Computed values

Formula	Symmetry	Case	experiment	Theory	Remark	ω_max(Γ) [cm-1]
Ga4PAs3	Pmm2	-	-	GFN1-xTB (tight binding)	without LO-TO splitting	304
LiAuS	P63/mmc	-	-	PBE+D3(BJ)	doubtful: it relaxed to a cell whose proportions differ from the given one's by over 8%; without LO-TO splitting	315
YTaS2	R-3m	-	-	PET-OMAD-S (machine-learned potential)	without LO-TO splitting	333
CuAu-ordered Ga2AsSb	P-4m2	+1% biaxial strain in the (001) plane	-	PET-OMat-S (machine-learned potential)	without LO-TO splitting	227
Bi2FeAlO6	P4/mmm	-	-	CHGNet 0.3.0 (machine-learned potential)	without LO-TO splitting	637
Al4TeSeS2	P3m1	-	-	PET-MAD-S 1.6+D3(BJ) (machine-learned potential)	without LO-TO splitting	460
Ga2NP	P3m1	-	-	PET-MAD-S 1.6 (machine-learned potential)	without LO-TO splitting	575
NbV	Cmmm	+0.75% shear, axes [100] and [001]	-	MACE-MPA-0 (machine-learned potential)	without LO-TO splitting	192
ZrO2	P42/nmc	-	highest zone-centre phonon 648 cm⁻¹ (tetragonal, powder, Raman spectroscopy)	RPBE	without LO-TO splitting	613
BaPbPI	Pmm2	fixed BaPbAsI cell	-	PBE	without LO-TO splitting	233
ScNbO4	P-4m2	-	-	PBEsol	without LO-TO splitting	659
rhombohedral Bi2Se3	R-3m	-	highest zone-centre phonon 177.7 cm⁻¹ (4 K, Raman scattering)	PBE+D3	without LO-TO splitting	179
rutile-type VF2	-	under biaxial strain of -0.5% in the (001) plane	-	MACE-MPA-0 (machine-learned potential)	without LO-TO splitting	429
MnNi	Pm-3m	on the lattice of BeNi	-	CHGNet 0.3.0 (machine-learned potential)	without LO-TO splitting	428
ScGa3N4	Pm-3m	under biaxial strain of +0.5% in the (110) plane	-	GFN1-xTB (tight binding)	without LO-TO splitting	411
ZrCr2N3	Immm	-	-	SevenNet-l3i5 (machine-learned potential)	without LO-TO splitting	512
Sc2Te3	-	freestanding sheet	-	SevenNet-l3i5 (machine-learned potential)	without LO-TO splitting	229
vacancy-ordered double perovskite Cs2SnCl6	-	under biaxial strain of +2% in the (001) plane	unstrained Cs2SnCl6 (vacancy-ordered double perovskite, Fm-3m): highest zone-centre phonon 308 cm⁻¹ (powder, Raman spectroscopy)	PET-OMAD-S+D3(BJ) (machine-learned potential)	without LO-TO splitting	304
InGa3PSb3	R3m	-	-	PET-OMAD-S (machine-learned potential)	without LO-TO splitting	299
InP	P63mc	10 GPa	InP (zinc blende (B3), F-43m) at ambient pressure: highest zone-centre phonon 306.9 cm⁻¹ (confocal micro-Raman)	LDA	without LO-TO splitting	388
Ga4AlSb5	I-4m2	-	-	PET-MAD-S 1.6 (machine-learned potential)	without LO-TO splitting	327
Cu2AlGaO4	P-3m1	3 GPa	-	MACE-MPA-0 (machine-learned potential)	without LO-TO splitting	742
Ga2B2N3P	Amm2	-	-	PET-OMAD-S (machine-learned potential)	without LO-TO splitting	911
Ba2ScTaO6	Pmm2	-	-	PBEsol	without LO-TO splitting	751
α-Ga2O3	-	-	Ga2O3 (corundum, R-3c): highest zone-centre phonon 686.7 cm⁻¹ (film, Raman scattering)	PBE	without LO-TO splitting	643
Al2PAs	P-4m2	uniaxial strain ε = +2% along [110]	-	PBEsol	without LO-TO splitting	432
Al3NPAs	P3m1	-	-	PET-OMat-S (machine-learned potential)	without LO-TO splitting	657
ZrTaSi2	P21/m	-	-	PET-MAD-S 1.6 (machine-learned potential)	without LO-TO splitting	436
FeBrCl	-	freestanding sheet, fixed CuBrCl cell	-	PBEsol	without LO-TO splitting	280
Li4GeO4	P-1	-	Li4GeO4 (Cmcm): highest zone-centre phonon 762.1 cm⁻¹ (powder, Raman at room temperature)	rigid-ion Morse (force field)	without LO-TO splitting	886
AlBN2	R3m	-	-	PBE	without LO-TO splitting	1006
W5Nb	Cmmm	-	-	PBE	without LO-TO splitting	224